First-principles data

Y4ZnGa3 (Pmm2); r2SCAN+D3(BJ)-ATM; average DOS within approximately ±0.4 eV of the Fermi level 0.810 states/eV per atom
BaCaRh2Ge2 (P4mm); r2SCAN; average DOS within approximately ±0.4 eV of the Fermi level 0.483 states/eV per atom
Mn3V9Si4 (Pm-3m); PBEsol; average DOS within approximately ±0.4 eV of the Fermi level 1.280 states/eV per atom; spin polarization near EF -8.62 %; highest spin magnetic moment among all atomic sites 0.337 μ_B
WCo (P63/mmc), Al substituting for Co, 1 in 18; r2SCAN; average DOS within approximately ±0.4 eV of the Fermi level 0.844 states/eV per atom
Co3AuN (Pm-3m); PBEsol; average DOS within approximately ±0.4 eV of the Fermi level 1.057 states/eV per atom; spin polarization near EF -66.57 %; highest spin magnetic moment among all atomic sites 1.350 μ_B
La2Zn3InAl4 (P-4m2); vdW-DF3-opt1; average DOS within approximately ±0.4 eV of the Fermi level 0.284 states/eV per atom
ordered Zr0.4Ti0.6O (C2/m); vdW-DF; average DOS within approximately ±0.4 eV of the Fermi level 0.450 states/eV per atom
Zr2TaNb2Fe (C2/m); WC; average DOS within approximately ±0.4 eV of the Fermi level 0.917 states/eV per atom
hexagonal Mn3Sn (P63/mmc); HSE06; average DOS within approximately ±0.4 eV of the Fermi level 0.504 states/eV per atom; spin polarization near EF -56.99 %; highest spin magnetic moment among all atomic sites 4.141 μ_B; vs measured: ordered moment = 3 μB (hexagonal, AB-stacked breathing kagome, for Mn, neutron diffraction)
WMoRu5Ag (Amm2); r2SCAN; average DOS within approximately ±0.4 eV of the Fermi level 0.731 states/eV per atom
Ni3Ti-type TiPd3, Cr_Ti center (site 1 of 2), site fraction 1/12; r2SCAN; average DOS within approximately ±0.4 eV of the Fermi level 0.349 states/eV per atom; spin polarization near EF 15.30 %; net spin magnetization integrated over the cell 3.651 μ_B; highest spin magnetic moment among all atomic sites 3.529 μ_B
VCo7 (P-6m2); PBEsol (remark: doubtful); average DOS within approximately ±0.4 eV of the Fermi level 1.103 states/eV per atom; spin polarization near EF -23.81 %; highest spin magnetic moment among all atomic sites 1.490 μ_B